Computed values

formula  symmetry  system  theory  remark  result  measured
trigonal ordered W₀.₅Mo₀.₅S₁.₅Se₀.₅  P3m1, trigonal  -1.6% equibiaxial strain in (0001)  PBEsol0  -  calculated E_gap 1.94 eV  -
cubic potassium hexabromorhenate  -  -1.2% equibiaxial strain in (001)  CHGNet 0.3.0 (machine-learned potential)  not the ground state  volume per atom 32.8 Å3/atom  unstrained K2ReBr6 (Fm-3m): volume = 31.65 Å³/atom (diffraction)
CdHg3Te4  P-4m2  +4.5% shear strain between [100] and [001]  PET-OMat-S (machine-learned potential)  -  lowest q = 0 optical phonon frequency ν_opt (minus sign if imaginary) 21.39 cm-1  -
trigonal MgZn₅Se₆  P3m1, trigonal  -  SevenNet-0 (machine-learned potential)  without LO-TO splitting  highest optical phonon frequency at Γ 283 cm-1  -